CoRb₂H₅ in #42 by DFT (r2SCAN) => ΔHf -0.04 eV per atom
PdPbF₄ in #140 by DFT (r2SCAN) => mean atomic volume 15.6 Å3/atom
Bi₂AgO₂I₃ in #20 by r²SCAN+rVV10 => ΔHf -0.81 eV per atom
RhNbSb in #186 by DFT (r2SCAN) => magnetization M 0.00 μ_B/atom
GaKF₄ in #36 by DFT (r2SCAN) => mean atomic volume 14.3 Å3/atom; vs experimental value: GaKF4 (Pnma): volume 14.56 Å³/atom (diffraction)
U₂CP in #166 by DFT (r2SCAN) => largest site-resolved magnetic moment 1.80 Bohr magnetons, magnetic polarization J 0.00 T, unsigned degree of spin polarisation at EF 0.0 %, FM stabilisation energy against the most favourable competing order -43 meV per magnetic atom
SrNaSb in #62 by hybrid DFT (HSE06) => calculated band gap 1.74 eV
Rb2MnICl3 in I4mm by r²SCAN+U+rVV10 => ΔHf -1.86 eV per atom
beta-V₂Zn₂O₇ in #12 by DFT (r2SCAN) => mean atomic volume 12.1 Å3/atom; vs experimental value: volume 12.71 Å³/atom (diffraction)
CrLi₂O₃ in #36 by r²SCAN+U => mean atomic volume 10.6 Å3/atom
Fe₄KCsO₇ in #149 by DFT (r2SCAN) => magnetization M 0.00 μ_B/atom
Zr6RuPd2 in I4/mcm by DFT (r2SCAN) => magnetization M 0.00 μ_B/atom
Cr₂MgO₂Cl₄ in #14 by r²SCAN+rVV10 => volumetric mass density 2.98 g/cc, decomposition energy (negative if stable) 31 meV per atom, cohesive energy of the solid 4.36 eV per atom
ZnCa₂Li in #225 by r²SCAN, harmonic => minimum optical phonon frequency at q = 0 (r2SCAN, imaginary given as negative) 97 cm^-1, highest q = 0 phonon frequency from the analytic part of the r2SCAN dynamical matrix 275 cm^-1, min. cell-doubling phonon freq. (r2SCAN, imaginary as negative) 63 cm^-1, frequency of the leading phonon instability in r²SCAN (negative, 0 if no mode is unstable) 0 cm^-1, r²SCAN maximum phonon frequency ω_max 281 cm^-1, r²SCAN mean phonon frequency 146 cm^-1
Lu₂O₆Se in #15 by hybrid DFT (HSE06) => magnetization M 0.00 μ_B/atom
InNaS₂ in #166 by r²SCAN+rVV10 => volumetric mass density 4.06 g/cc, decomposition energy (negative if stable) -81 meV per atom, cohesive energy of the solid 3.60 eV per atom
Ni4Al5Si in P3m1 by DFT (r2SCAN) => volumetric mass density 5.00 g/cc, cohesive energy of the solid 4.75 eV per atom, N(EF) 0.233 per eV per atom
Mo₂SrO₄ in #11 by r²SCAN+U => magnetization M 0.00 μ_B/atom
Pa₂BaO₆ in #71 by DFT (r2SCAN) => magnetization M 0.00 μ_B/atom
Tm₄Ba₃O₉ in #146 by DFT-PBEsol => ΔHf -3.35 eV per atom
CaCs₂F₄ in #139 by r²SCAN0 => calculated minimum direct band gap 9.61 eV, volumetric mass density 4.27 g/cc, decomposition energy (negative if stable) -2 meV per atom
Li₃K₂AsTe in #166 by DFT (r2SCAN) => mean atomic volume 33.0 Å3/atom
RuScMg₂O₆ in #5 by DFT (r2SCAN) => mean atomic volume 10.8 Å3/atom
Al₂MgLa in #65 by DFT (r2SCAN) => magnetization M 0.00 μ_B/atom
Pd₂TmSb in #225, compare: mixture by RPBE against the same mixture => E_RPBE(compound) − E_RPBE(competing-phase mixture) 81 meV per atom
Ni₃Ba₄O₉ in #5 by r²SCAN+U => calculated band gap 1.66 eV
MnNiLi₂O₄ in #1 by DFT-PBE => ΔHf -1.62 eV per atom
AuLiF₄ in #70 by r²SCAN+U => calculated minimum direct band gap 2.91 eV
V₂LiF₇ in #2 by DFT (r2SCAN) => calculated minimum direct band gap 1.56 eV
Zr2Mo3Co in R-3m by DFT (r2SCAN) => largest site-resolved magnetic moment 1.57 Bohr magnetons, magnetic polarization J 0.00 T, unsigned degree of spin polarisation at EF 0.0 %, FM stabilisation energy against the most favourable competing order -23 meV per magnetic atom
USi in #74 by DFT (r2SCAN) => ΔHf -0.38 eV per atom; vs experimental value: USi (phase not stated): formation enthalpy -19.2 kcal/mol (298 K)
AgSrO₂ in #123 by DFT (r2SCAN) => volumetric mass density 6.37 g/cc, decomposition energy (negative if stable) -7 meV per atom, cohesive energy of the solid 4.25 eV per atom, N(EF) 0.15 per eV per atom